First-principles data

W2PtNi (space group Pmmm) was studied in DFT-PBE (remark: without LO-TO splitting), where its highest phonon wavenumber at q = 0 (without LO–TO splitting) equals 215 cm^-1.
ZnF2 (space group P6_222, hexagonal) was studied in PBE0@PBE, where its calculated direct band gap equals 7.503 eV. Measurements on ZnF2 (P42/mnm) find a band gap of 7.0 eV.
Within DFT-PBE, Li2AgAl (space group F-43m, cubic) is found to have a mean atomic volume of 16 A^3/atom. In experiments on it, the volume is 16.00 Å³/atom (diffraction).
VPtSSe3 (space group P3m1, trigonal) ((0001)-plane biaxial strain: -3%) was studied in PBE+D3(BJ), where its DOS within ~0.2 eV of E_F equals 0.422 states/eV per atom, its spin polarization ratio near the Fermi energy equals 64.66 %, its highest spin magnetic moment among all atomic sites equals 1.269 μB, its ΔE vs. the undeformed cell equals 15.79 meV atom⁻¹ and its average in-plane normal stress (+ tensile, − compressive) equals -4.255 GPa.
TiMoC (space group R3m) was studied in DFT (LDA), where its mean atomic volume equals 12 A^3/atom.
FePtAs (space group P-62m) (-2.4% biaxial strain in the (0001) plane) was studied in PET-OMat-S (machine-learned potential), where its mean atomic volume equals 15 A^3/atom.
TaWS2Se2 (space group P3m1, trigonal) ((0001)-plane biaxial strain: -1.5%) was studied in PBE+D3(BJ), where its DOS within ~0.2 eV of E_F equals 0.434 states/eV per atom, its ΔE vs. the undeformed cell equals 7.269 meV atom⁻¹ and its average in-plane normal stress (+ tensile, − compressive) equals -3.960 GPa.
ordered SnHf0.5Zr0.5O3 (space group P4mm, tetragonal) was studied in DFT-PBE (remark: doubtful: it includes the strain energy of another functional's geometry), where its enthalpy of formation equals -2.6 eV/atom.
zinc blende InP (space group F-43m, cubic) (uniaxial strain ∥ [110]: -3%) was studied in DFT-HSE06, where its calculated direct band gap equals 1.131 eV. As measured, unstrained InP (zincblende, F-43m) has a band gap of 1.34 eV (300 K, direct).
Within DFT-PBEsol, InTaO2 (space group R-3m, rhombohedral) (at 10 GPa) is found to have a change in cell volume of -15.17 %.
Within PBE+D3(BJ), t-Te (uniaxial strain ∥ [11-20]: -1%) is found to have a mean atomic volume of 32 A^3/atom. As measured, unstrained Te (P3221) has a volume of 33.77 Å³/atom (diffraction).
TiNb2TaO8 (space group Pm) (+3.6% biaxial strain in the (010) plane, other dimensions held) was studied in DFT-PBE, where its DOS within ~0.4 eV of E_F equals 0.454 states/eV per atom and its average in-plane normal stress (+ tensile, − compressive) equals 10.50 GPa.